DFT results

Ga2MnSe4 (I-4, No. 82), Ag_Mn defect, on 1 of 5 sublattice sites | r²SCAN | cell length a: 5.724 Å | cell parameter along the c axis: 10.77 Å | average distance from the dopant site to its 4 nearest neighbors: 2.614 Å | relative change in volume per atom: 0.117 %
AlMoSb, thin film exposing the (100) face, ca. 9 Å thick, outermost aluminum exchanged for thallium | LDA | electron work function: 4.14 eV
SnPd4Sr2Sb3 (P-4m2, No. 115), Sr_i^0 defect, 30-atom supercell, elemental reference states | GGA-PBEsol | defect formation energy: 2.32 eV
SnTaK2O6 (Fm-3m, No. 225), Sb_Sn defect, on 1 of 4 sublattice sites | LDA (remark: doubtful: it includes the strain energy of another functional's geometry) | substitution energy E_sub: -1.27 eV
Au2Ti (I4/mmm, No. 139) | SOGGA (remark: doubtful: it includes the strain energy of another functional's geometry) | ΔE_f: -0.47 eV/atom
ZrRb2Br6 (Fm-3m, No. 225) | TASK | computed band gap: 3.85 eV
ordered PbS0.25Se0.5Te0.25(11-20) surface (R3m, No. 160), film 6.5 angstroms in thickness | HSE03 | E_vac − E_VBM: 4.83 eV
Fe2NiAl3 (P4/mmm) | v2-sregTM | density of states N(E) averaged over approximately E_F ± 0.4 eV: 0.777 states/eV per atom | spin polarization around the Fermi energy: -41.01 % | maximum atom-resolved spin moment: 0.387 μB
InCa4Sb(101) surface (P4/mmm, No. 123), film 12.9 angstroms in thickness | GGA-PBEsol | γ_surf: 0.48 J/m2
TiNb2CN2 (I4/mmm), (110) surface, 4.3 Å film | EV93 | electron work function: 2.56 eV
VNiGa (P-6m2) | r²SCAN | mean atomic volume: 12.6 Å3/atom
TiVLiSe4(010) surface (Cm, No. 8), film 3.5 angstroms in thickness | HSE | net magnetization: 0.29 Bohr magnetons per atom
FeSi(110) surface (Pm-3m, No. 221), film 13.5 angstroms in thickness | HISS | computed band gap: 0.00 eV [observed: bulk FeSi (P213): band gap = 0.06 eV (electrical transport)]
PdYCa2Sr (P2/m, No. 10) | r²SCAN | cell length a: 5.479 Å | b-axis lattice constant: 5.781 Å | cell parameter along the c axis: 5.793 Å
MoTi2Sb(110) surface (P4/mmm, No. 123), film 9.6 angstroms in thickness | r²SCAN | electron work function: 4.34 eV
PtLaSbO6 (P312, No. 149), v_Pt^0 defect, 54-atom supercell, elemental reference states | MACE-MPA-0 (machine-learned potential) | defect formation energy: 3.88 eV
RhSbSe4 (C2/m, No. 12) | PET-MAD-S 1.6+D3(BJ) (machine-learned potential) | incompressibility: 42 GPa
FeSeO3F (P2_1/c, No. 14), S_O defect (site 1 of 3), on 1 of 24 sublattice sites | r²SCAN (remark: not the ground state) | substitution energy E_sub: 2.67 eV
ZnCoZr (P-62m, No. 189) | rVV10 | density of states N(E) averaged over approximately E_F ± 0.2 eV: 0.910 states/eV per atom
ordered In0.875Ga0.125P (Fmm2, No. 42), P_In^0 defect (site 1 of 3), 32-atom supercell, elemental reference states | LDA (remark: doubtful: it includes the strain energy of another functional's geometry) | defect formation energy: 2.24 eV
In2TaTi3 (P4/mmm, No. 123), Hf_Ta defect, on 1 of 4 sublattice sites | r²SCAN | density of states N(E) averaged over approximately E_F ± 0.4 eV: 0.883 states/eV per atom
PtTi2(100) surface (I4/mmm, No. 139), film 9.4 angstroms in thickness | GGA-PBEsol | density of states N(E) averaged over approximately E_F ± 0.2 eV: 0.905 states/eV per atom
Pt3Cu2Al3 (P4mm) | r²SCAN | cell length a: 3.953 Å | cell parameter along the c axis: 7.308 Å | volumetric mass density: 11.54 g/cm3 | mean nearest-neighbor separation: 2.528 Å | average distance from Cu to its 12 nearest neighbors: 2.735 Å
K2HF (R-3m), (10-10) surface, 6.7 Å film | HISS | E_vac − E_VBM: 3.73 eV
InSiTe3 (P-31m, No. 162), free-standing 2D crystal, 1L | PET-OMat-S+D3(BJ) (machine-learned potential) | cleavage energy: 0.32 J/m2
Mo3W2Ta3(010) surface (Immm, No. 71), film 4.5 angstroms in thickness | EAM (force field) | γ_surf: 2.22 J/m2
ordered Hg0.2Zn0.8S0.8Se0.2(100) surface (Imm2, No. 44), film 7.8 angstroms in thickness | GGA-PBEsol | E_vac − E_VBM: 5.67 eV
Sn3AgNi3(010) surface (Cm, No. 8), film 6.1 angstroms in thickness | WC | electron work function: 4.29 eV
bilayer manganite Mn2LaSr2O7, v_O^0 defect (site 1 of 3), 48-atom supercell, elemental reference states | GGA-PBEsol (remark: doubtful) | defect formation energy: 3.99 eV
ZrP2O6F2 (P-3m1, No. 164), free-standing 2D crystal, 1L | HSE06+D3 | computed smallest valence-to-conduction band gap at the same k-point: 6.155 eV
NiVLaP2(100) surface (I-4m2, No. 119), film 5.7 angstroms in thickness | r²SCAN | net magnetization: 0.38 Bohr magnetons per atom
IrSbTe (P2_13, No. 198) | HSE | mean atomic volume: 21.9 Å3/atom